## trigonal SrZn2P2 (P-3m1), at 3 GPa
HSE06@PBE results
calculated bandgap: 1.5 eV
expt.: SrZn2P2 (P-3m1): optical gap 1.7 eV (an indirect gap, at an unstated temperature, from a diffuse-reflectance Tauc plot, on a powder)

## monoclinic Ba4SrAu2S2O6 (C2/m)
GW (G₀W₀@r²SCAN) results
calculated bandgap: 2.7 eV